K₃CdB₅O₁₀ [P2₁/c] was studied in B3LYP (remark: it relaxed far from the starting structure), where its average volume per atom equals 14.9 A^3/atom. As measured, it has a volume of 13.75 Å³/atom (296 K, diffraction).
calcite-type VBO₃ (on the r2SCAN+U structure) was studied in mTASK, where its theoretical bandgap equals 0.96 eV.
Within vdW-DF-cx, CeSn₃ [Pm3̄m] is found to have an elastic constant C33 of 101 GPa, an elastic constant C44 of 44.7 GPa and an elastic constant C66 of 44.7 GPa.
Within r2SCAN, TiCl4 [P21/c] is found to have an enthalpy of formation of -1.84 eV atom⁻¹.
Within BLYP, orthorhombic YF₃ [Pnma] is found to have an enthalpy of formation of -4.26 eV atom⁻¹. Experiment gives YF3 (Pnma) a formation enthalpy of -1718.8 kJ/mol (298 K).
Within PET-OMAD, Reuss's bound at 300 K, on a structure that the potential relaxed and DFT didn't, cubic Hf₃N₄ is found to have an incompressibility of 232 GPa. Experiment gives Hf3N4 (I-43d) a bulk modulus of 227 GPa (cubic (c-Hf3N4)).
diopside (CaMgSi₂O₆) was studied in PBEsol, where its enthalpy of formation equals -3.01 eV atom⁻¹. In the lab, it shows a formation enthalpy of -3202 kJ/mol (powder, 298.15 K, mean of solution-calorimetry and phase-equilibrium determinations).
Ba3Zr2S7 [P42/mnm] was studied in r²SCAN0, where its enthalpy of formation equals -2.29 eV atom⁻¹.
BaIrO3 [Pm-3m] was studied in BLYP, where its lattice parameter a equals 4.123 Å. In experiments on it, a = 4.101 Å (diffraction).
NiTa₂O₆ [P4₂/mnm] was studied in revPBE+D3 (remark: D3 may have made this false), where its static dielectric constant ε0 equals 32.7. In the lab, it shows a static permittivity of 25 (ceramic, at microwave frequency).
orthorhombic perovskite LaGaO₃ was studied in AM05, where its theoretical minimum direct energy gap equals 3.80 eV. When it is measured, the band gap is 4.4 eV (orthorhombic perovskite).
α-MoO₃ was studied in PBEsol, where its highest Γ-point phonon frequency including LO-TO splitting equals 1039 cm-1.